compound & symmetry & system & theory & remark & result & experimental value \\
\hline
Na$_{4}$AgI$_{5}$ & R-3m & substitutional K on the Na site (site 1 of 2), 1 in 16 & RS-DDH & - & calculated widest gap near the Fermi level 4.590 eV; calculated gap between filled and empty levels 4.590 eV & - \\
Pb5Sn2Se2Te5 & Cm & Ge substituting for Sn (next to 3 Se and 3 Te), 1 in 6 & DD-r2SCANH & doubtful: the cells may differ in a second way, such as a distortion that only some of them made, so their differences needn't come from the stated change & calculated widest gap near the Fermi level 0.896 eV; calculated gap between filled and empty levels 0.896 eV & - \\
zinc-blende ZnS & F-43m & Mn substituting for Zn, 1 in 16 & sX-LDA & - & calculated widest gap near the Fermi level 2.897 eV; calculated gap between filled and empty levels 2.897 eV; net spin moment of the cell 5 μB; largest spin moment on one atom 4.659 μB & undoped ZnS (β, F-43m): band gap 3.66 eV \\
SrVSi$_{2}$O$_{7}$ & Cmcm & substitutional S on the O site (site 4 of 4), 1 in 28 & PBEsol & doubtful & calculated widest gap near the Fermi level 1.834 eV & - \\
ScTl$_{2}$BiSe$_{4}$ & P2/m & neutral Bi-site vacancy, 32-atom cell & r2SCAN & - & calculated widest gap near the Fermi level 0.656 eV; calculated gap between filled and empty levels 0.000 eV & - \\
Zn2PN3 & Cmc21 & As substituting for P, 1 in 6 & PBEsol & - & calculated widest gap near the Fermi level 2.407 eV; calculated gap between filled and empty levels 2.407 eV & undoped Zn2PN3 (Cmc21): band gap 4.2 eV (powder, N K-edge X-ray emission and absorption spectroscopy) \\
Cs2S4U & I4/mmm & Nb atom occupying a U lattice site, 1 out of 5 & HSE06 & doubtful: the k-mesh, or the interpolation on it, may be too coarse & calculated widest gap near the Fermi level 0.989 eV & - \\
CaSb2S4 & P1 & - & HSE06 & - & calculated widest gap near the Fermi level 1.831 eV; calculated gap between filled and empty levels 1.831 eV & - \\
Pb$_{8}$S$_{3}$SeTe$_{4}$ & R-3m & - & LDA & - & calculated widest gap near the Fermi level 0.460 eV; calculated gap between filled and empty levels 0.460 eV & - \\
GaAl$_{7}$P$_{3}$As$_{5}$ & Pm & - & HSE06 & - & calculated widest gap near the Fermi level 2.090 eV; calculated gap between filled and empty levels 2.090 eV & - \\
Mg$_{2}$CdZn$_{2}$Se$_{5}$ & Imm2 & substitutional Sb on the Se site (next to 3 Mg and 1 Zn), 2.86% Sb & PBEsol & - & calculated widest gap near the Fermi level 0.750 eV; calculated gap between filled and empty levels 0.368 eV & - \\
In$_{6}$TeO$_{12}$ & R-3 & substitutional S on the O site (2-fold site), 4.17% S & HSE06 & - & calculated widest gap near the Fermi level 2.164 eV; calculated gap between filled and empty levels 2.164 eV & - \\
ferroelectric orthorhombic zirconium(IV) oxide & - & substitutional Ca on the Zr site, 12.5% Ca & TASK & - & calculated widest gap near the Fermi level 4.296 eV; calculated gap between filled and empty levels 0.146 eV & undoped ZrO2 (phase not stated): band gap 5.83 eV \\
Al5P4As & Cm & - & WC & - & calculated widest gap near the Fermi level 1.352 eV; calculated gap between filled and empty levels 1.352 eV & - \\
NaSeAsS & Cc & - & HSE12 & - & calculated widest gap near the Fermi level 2.026 eV; calculated gap between filled and empty levels 2.026 eV & - \\
nickel metasilicate & C2/c & neutral O-site vacancy (site 3 of 3), 40-atom cell & r2SCAN+rVV10 & - & calculated widest gap near the Fermi level 2.179 eV; calculated gap between filled and empty levels 2.179 eV & - \\
Mg$_{2}$RuH$_{6}$ & Fm-3m & - & HSE06 & - & calculated widest gap near the Fermi level 4.506 eV; calculated gap between filled and empty levels 4.506 eV & - \\
β-moly disilicide & P6$_{2}$22 & substitutional Sn on the Si site, 16.7% Sn & HSE06 & - & calculated widest gap near the Fermi level 0.401 eV; calculated gap between filled and empty levels 0.401 eV & - \\
Sb$_{4}$SSe$_{3}$Te$_{2}$ & Cm & neutral Te-site vacancy (3-fold site), 30-atom cell & rev-vdW-DF2 & - & calculated widest gap near the Fermi level 0.355 eV; calculated gap between filled and empty levels 0.355 eV & - \\
orthorhombic GeS & Pnma & Nb substituting for Ge, 1 in 16 & sX-LDA & - & calculated widest gap near the Fermi level 0.810 eV; calculated gap between filled and empty levels 0.810 eV; net spin moment of the cell 3 μB; largest spin moment on one atom 2.020 μB & undoped GeS (Pnma): band gap 1.59 eV (single crystal, room-temperature absorption) \\
In3AlAs4 & Pm & Ge substituting for Al (site 1 of 2), 1 in 4 & HSE06 & doubtful & calculated widest gap near the Fermi level 0.311 eV & - \\
cadmium(II) selenide & R3m & neutral Li interstitial, 24-atom cell & HSE06 & - & calculated widest gap near the Fermi level 1.392 eV; calculated gap between filled and empty levels 0.000 eV & undoped CdSe (phase not stated): band gap 1.8 eV (300 K, direct; wurtzite or zinc blende not distinguished) \\
ordered In$_{0.25}$Al$_{0.75}$P & Pc & - & r2SCAN & - & calculated widest gap near the Fermi level 2.154 eV; calculated gap between filled and empty levels 2.154 eV & - \\
β-CuCNS & P6$_{3}$mc & substitutional Li on the Cu site, 1 in 8 & HSE06 & - & calculated widest gap near the Fermi level 3.372 eV; calculated gap between filled and empty levels 3.372 eV & undoped CuCNS (P63mc): band gap 3.6 eV \\
Cd$_{5}$ZnS$_{4}$Se$_{2}$ & P3m1 & neutral S-site vacancy (site 4 of 4), 36-atom cell & HSE06 & - & calculated widest gap near the Fermi level 1.720 eV; calculated gap between filled and empty levels 1.720 eV & - \\
double perovskite strontium nickel tungstate & I4/m & substitutional Cu on the Ni site, 1 in 4 & PBEsol & - & calculated widest gap near the Fermi level 0.209 eV & undoped Sr2NiWO6 (I4/m): band gap 3.3 eV (powder, UV-vis diffuse reflectance) \\
columbite-type tin(IV) oxide & - & substitutional Lu on the Sn site, 1 in 8 & AM05 & - & calculated widest gap near the Fermi level 1.661 eV; calculated gap between filled and empty levels 0.000 eV & SnO2 (Pbcn): band gap 3.74 eV (film, optical transmission) \\
YBiCl6 & C2 & S substituting for Cl (site 2 of 3), 1 in 24 & HSE06+D3(BJ) & - & calculated widest gap near the Fermi level 2.731 eV; calculated gap between filled and empty levels 1.986 eV; net spin moment of the cell 1 μB; largest spin moment on one atom 0.543 μB & - \\
orthorhombic AgCNS & Pnnm & Se substituting for Ag, 1 in 8 & DD-RSH-CAM & - & calculated widest gap near the Fermi level 2.767 eV; calculated gap between filled and empty levels 1.802 eV; net spin moment of the cell 1 μB & AgCNS (C2/c): band gap 3.4 eV (powder, nanostructure, diffuse reflectance) \\
tantalum(IV) chloride & C2/m & substitutional Sb on the Ta site, 1 in 12 & HSE06+D3(BJ) & - & calculated widest gap near the Fermi level 1.814 eV; calculated gap between filled and empty levels 1.814 eV & - \\
ordered Mg$_{0.25}$Cd$_{0.75}$O & Cmmm & - & PBE0-1/3 & - & calculated widest gap near the Fermi level 2.777 eV; calculated gap between filled and empty levels 2.777 eV & - \\
BeZnTe$_{2}$ & I-42d & substitutional Ga on the Zn site, 1 in 8 & HSE06 & - & calculated widest gap near the Fermi level 1.235 eV; calculated gap between filled and empty levels 0.000 eV & - \\